Calculated properties

## Y4TiP5 in I4/m
PET-OMat-S (machine-learned potential) results
single-crystal elastic constant C44: 40.72 GPa
Poisson's ratio (Hill): 0.237
polycrystalline longitudinal sound velocity: 6.183 km/s
shear sound speed (polycrystalline): 3.631 km/s
elastic Debye temperature θD: 433.2 K

## Cr-Pt compound CrPt4 in I4/m
MACE-MPA-0 (machine-learned potential) results
remark: not the ground state
single-crystal elastic constant C44: 108.5 GPa
Poisson's ratio (Hill): 0.336
polycrystalline longitudinal sound velocity: 4.315 km/s
shear sound speed (polycrystalline): 2.145 km/s
elastic Debye temperature θD: 289.6 K

## CsNa2Bi in Fm-3m, on the lattice of CsNa2Sb
DFT-r2SCAN results
single-crystal elastic constant C44: 9.15 GPa
Poisson's ratio (Hill): 0.266
polycrystalline longitudinal sound velocity: 2.740 km/s
shear sound speed (polycrystalline): 1.547 km/s
elastic Debye temperature θD: 159.9 K

## Fe-Pd-Ni compound FePd3Ni4 in I4/mmm
EAM (force field) results
single-crystal elastic constant C44: 79.36 GPa
Poisson's ratio (Hill): 0.354
polycrystalline longitudinal sound velocity: 4.628 km/s
shear sound speed (polycrystalline): 2.198 km/s
elastic Debye temperature θD: 315.6 K

## K2TeAt6 in I4/m
PET-MAD-S 1.6 (machine-learned potential) results
single-crystal elastic constant C44: 3.27 GPa
Poisson's ratio (Hill): 0.327
polycrystalline longitudinal sound velocity: 1.532 km/s
shear sound speed (polycrystalline): 0.777 km/s
elastic Debye temperature θD: 71.38 K

## PbMg2Se2Te in P3m1
PET-OMAD-S (machine-learned potential) results
single-crystal elastic constant C44: 34.82 GPa
Poisson's ratio (Hill): 0.273
polycrystalline longitudinal sound velocity: 3.860 km/s
shear sound speed (polycrystalline): 2.156 km/s
elastic Debye temperature θD: 245.9 K

## magnesium copper oxide Mg4CuO5 in I4/m
MACE-MPA-0 (machine-learned potential) results
single-crystal elastic constant C44: 111.3 GPa
Poisson's ratio (Hill): 0.281
polycrystalline longitudinal sound velocity: 7.963 km/s
shear sound speed (polycrystalline): 4.396 km/s
elastic Debye temperature θD: 685.0 K

## mercury selenide HgSe in R3m, lattice fixed to that of CdSe
PET-MAD-S 1.6 (machine-learned potential) results
single-crystal elastic constant C44: 9.11 GPa
Poisson's ratio (Hill): 0.403
polycrystalline longitudinal sound velocity: 2.930 km/s
shear sound speed (polycrystalline): 1.182 km/s
elastic Debye temperature θD: 129.9 K
observed: unstrained HgSe (F-43m): Poisson's ratio = 0.361 (isotropic average of measured elastic constants), Debye temperature = 151 K (from elastic constants, 10 MHz pulse-echo elastic constants)

## B4N2PAs in P3m1
MACE-MPA-0 (machine-learned potential) results
single-crystal elastic constant C44: 87.45 GPa
Poisson's ratio (Hill): 0.302
hardness (Vickers, empirical estimate): 13.22 GPa
polycrystalline longitudinal sound velocity: 8.922 km/s
shear sound speed (polycrystalline): 4.754 km/s
elastic Debye temperature θD: 746.9 K

## Sn2Si6C7Ge in R3m
PET-OMAD-S (machine-learned potential) results
single-crystal elastic constant C44: 83.77 GPa
Poisson's ratio (Hill): 0.250
hardness (Vickers, empirical estimate): 14.70 GPa
polycrystalline longitudinal sound velocity: 7.978 km/s
shear sound speed (polycrystalline): 4.609 km/s
elastic Debye temperature θD: 652.1 K

## cesium rhodium fluoride Cs2RhF6 in P-3m1
SevenNet-l3i5 (machine-learned potential) results
single-crystal elastic constant C44: 4.86 GPa
Poisson's ratio (Hill): 0.326
polycrystalline longitudinal sound velocity: 2.306 km/s
shear sound speed (polycrystalline): 1.171 km/s
elastic Debye temperature θD: 144.0 K

## Lu2YAlO6 in R-3
SevenNet-0 (machine-learned potential) results
single-crystal elastic constant C44: 50.22 GPa
Poisson's ratio (Hill): 0.271
polycrystalline longitudinal sound velocity: 5.551 km/s
shear sound speed (polycrystalline): 3.111 km/s
elastic Debye temperature θD: 442.5 K